First-principles data

monoclinic GeMoO4 (Cc); DFT (r2SCAN); volume: 10.2 Å³ per atom
CeVO4 (P21/c); DFT (r2SCAN); volume: 11.9 Å³ per atom [observed: volume = 13.61 Å³/atom (diffraction)]
LiLa2Rh4As3 (P-4m2); DFT (r2SCAN); volume: 18.1 Å³ per atom
rhombohedral Bi2Sb2Se3 (R-3m); r2SCAN+D4; volume: 30.1 Å³ per atom